- WSiGe in Pmmn, (010)-oriented surface, slab thickness = 12.1 Å: DFT (r2SCAN) theoretical band gap E_g 0.0 eV
- ordered Sb₂Se₁.₅Te₁.₅ in P1̄, neutral antimony antisite on the tellurium site (3-fold site), 30 atoms/cell: PBE+D3(BJ) average outward breathing displacement of the defect's nearest neighbours -0.111 Å, greatest distance moved by any host atom 0.153 Å
- HfSSe in P6₃mc: PBE+D3(BJ) (remark: doubtful) average DOS within approximately ±0.2 eV of the Fermi level 0.112 states/eV per atom
- AgCuZn3 in P3m1, (11-20) surface, 4.2 Å film: DFT-LDA (remark: doubtful: it includes the strain energy of another functional's geometry) surface energy per unit area 1.3 J/m²
- In₄AlP₃Sb₂ in Cm, (010)-oriented surface, slab thickness = 6.4 Å: revPBE+D3(BJ) E_vac − E_CBM 4.4 eV
- Ba₂SrTi₃O₉ in Pmm2, neutral oxygen monovacancy (site 5 of 6), 30 atoms/cell: DFT (PBE) (remark: doubtful: the moment doesn't fit the electron count, so bands are partly filled on this k-mesh) M_tot per cell 1.433 Bohr magnetons, highest spin magnetic moment among all atomic sites 0.184 Bohr magnetons
- NiAl3 in R-3m, (11-20) surface, 4.3 Å film: DFT (PBE) average DOS within approximately ±0.2 eV of the Fermi level 0.660 states/eV per atom
- CaCuP in P6₃/mmc, (112̄0)-oriented surface, slab thickness = 6.0 Å: SevenNet-l3i5 (machine-learned potential) surface energy per unit area 1.0 J/m²
- Pb₂SnSe₃ in Immm, (100)-oriented surface, slab thickness = 10.7 Å: hybrid DFT (HSE06) (remark: doubtful: the step to a band edge, which was taken from another method's bands, may not hold here) theoretical band gap E_g 0.0 eV [experiment: Pb2SnSe3 (alloy, Fm-3m): band gap = 0.1 eV (film, doped, 2 K, infrared Landau-level magneto-spectroscopy)]
- ZnAuGe₂ in Pmn2₁, (100)-oriented surface, slab thickness = 8.0 Å: DFT (PBEsol) theoretical band gap E_g 0.0 eV
- ordered GaAs₀.₂₅Sb₀.₇₅ in Cm, (010)-oriented surface, slab thickness = 4.3 Å: DFT (PBEsol) theoretical direct band gap 1.329 eV [experiment: bulk GaAs0.25Sb0.75 (alloy, F-43m): band gap = 0.68 eV (polycrystal, 300 K, optical)]
- ZnCl2 in Pna21, (100) surface, 6.4 Å film: DFT (PBE) ionization potential 7.4 eV
- chalcopyrite ZnGeAs2 in I-42d, Se substituting for As, 1 in 16: MACE-MPA-0 (machine-learned potential) substitution energy E_sub -0.1 eV
- ordered WS₁.₅Se₀.₅ in Cm, two-dimensional crystal, 1-layer-thick film: PBE+D3(BJ) cleavage energy E_cl 0.6 J/m²
- SnGeSe2 in Cmc21, (110) surface, 12.5 Å film: SCAN theoretical band gap E_g 1.2 eV
- PbSiGe₂ in R3m, bismuth atom occupying a lead lattice site, 1 out of 7: SCAN (remark: doubtful: it includes the strain energy of another functional's geometry) substitution energy E_sub 0.3 eV
- rock-salt RbH in Fm-3m, K substituting for Rb, 1 in 27: DFT (PBEsol) theoretical widest band gap in the vicinity of the Fermi level 2.708 eV, theoretical energy separation between the highest filled and lowest empty states 2.708 eV [experiment: undoped RbH (Fm-3m): optical gap = 4.91 eV (at an unstated temperature, by optical transmission)]
- molybdenum mononitride in Amm2, with -3% equibiaxial strain applied parallel to (101̄0): DFT (r2SCAN) average DOS within approximately ±0.4 eV of the Fermi level 0.516 states/eV per atom
- ordered W₀.₅Mo₀.₅S₂ in P6̄m2, bismuth atom occupying a molybdenum lattice site, 1 out of 4: hybrid DFT (HSE06) highest spin magnetic moment among all atomic sites 0.280 Bohr magnetons
- Cu₃Au₅ in I4/mmm, neutral nitrogen in an interstitial position, 32-atom cell, Au-rich growth conditions: SevenNet-l3i5 (machine-learned potential) defect formation enthalpy ΔH_f 2.4 eV
- niobium nitride, (101̄0) slab, around 8 Å in thickness: DFT (PBE) length of lattice vector a 2.983 Å, lattice constant b 5.564 Å, ⟨d_NN⟩ 2.156 Å, out-of-plane distance between the outermost atoms 6.448 Å
- In4SiGe3O14 in R-3m, Sn substituting for Ge, 1 in 6: DFT (PBE) length of lattice vector a 7.063 Å, lattice parameter c 16.88 Å, average bond length at the dopant site (6 nearest neighbors) 2.075 Å, volume change per atom 2.213 %
- WIr₃O₈ in Cmmm, phosphorus atom occupying an oxygen lattice site (site 1 of 3), 1 out of 16: DFT (PBE) substitution energy E_sub 1.6 eV
- SnBiSbTe4, sheet: DFT (PBE) E_vac − E_CBM 4.4 eV